cubic BaZrO3 (space group Pm-3m, #221) / HSE06 / calculated bandgap: 4.7 eV; vs observed: optical gap = 4.76 eV (assuming an indirect gap, at an unstated temperature, from a Tauc plot of transmission, on a single crystal)
trigonal SrRuIrO6 (space group P312, #149), Kr_{i} (q = 0) defect, supercell of 27 atoms / r2SCAN (remark: doubtful) / calculated max. energy gap near EF: 0.323 eV / calculated gap between the highest occupied and lowest unoccupied levels: 0.323 eV
B-Ta2O5 (space group C2/c) / HSE06 / calculated smallest direct gap: 4.858 eV; vs observed: Ta2O5 (Amm2): band gap = 4.0 eV (powder, diffuse reflectance)
rhombohedral CaSnN2(11-20) slab (space group R-3m, #166), 13.2 Å thin film / HSE06 (remark: doubtful: it includes the strain energy of another functional's geometry) / surface energy: 1.8 J/m^2
B2 RuAl (space group Pm-3m, #221) / HSE06 / density of states within about 0.4 eV of the Fermi energy: 0.588 states/eV per atom
rhombohedral ordered In0.5Ga1.5NAs(11-20) slab (space group R3m, #160), 9.1 Å thin film / LDA / E_vac − E_VBM: 4.8 eV
orthorhombic MgTi4N5 (space group Immm, #71) / r2SCAN / a-axis lattice constant: 3.001 Å / unit-cell parameter b: 4.225 Å / length of lattice vector c: 15.02 Å
cubic Mg6MnO8 (space group Fm-3m, #225) / PBEsol / maximum local spin moment: 2.566 Bohr magnetons
cubic La2Sn2O7 (space group Fd-3m, #227), Cr_{Sn} defect, 1 out of 8 / optPBE-vdW / total spin moment per cell: 2 Bohr magnetons / maximum local spin moment: 1.918 Bohr magnetons
trigonal RbKPdC2 (space group P3m1, #156), B_{C} defect (site 2 of 2), 1 out of 12 / r2SCAN (remark: doubtful) / total spin moment per cell: 1 Bohr magnetons / maximum local spin moment: 0.245 Bohr magnetons
tetragonal Pt3Ag (space group I4/mmm, #139), Cd_{Ag} defect, 1 out of 8 / optB88-vdW / density of states within about 0.4 eV of the Fermi energy: 1.075 states/eV per atom
orthorhombic SrMgH4 (space group Cmc2_1, #36) / r2SCAN / a-axis lattice constant: 3.956 Å / unit-cell parameter b: 13.52 Å / length of lattice vector c: 5.563 Å; vs observed: a = 3.966, b = 13.685, c = 5.575 Å (295 K, neutron powder diffraction, on the paper's own axes)
rock-salt ScN (space group Fm-3m), neutral Sc vacancy, 32-atom cell, N-rich / PBEsol / energy of formation: 5.4 eV
trigonal Hf3Zr3CN5 (space group P3m1, #156), V_{Hf} (q = 0) defect (site 1 of 3), 36-atom supercell, referenced to the pure elements / MS-B86bl (remark: doubtful: it includes the strain energy of another functional's geometry) / energy of formation: 3.1 eV
tetragonal RhSn2 (space group I4/mcm, #140), Bi_{Sn} defect, 1 out of 16 / r2SCAN+rVV10+SOC / density of states within about 0.4 eV of the Fermi energy: 0.371 states/eV per atom
monoclinic SbSe2 (space group C2/m, #12), freestanding sheet, 1L / HSE06+D3 / E_vac − E_VBM: 5.5 eV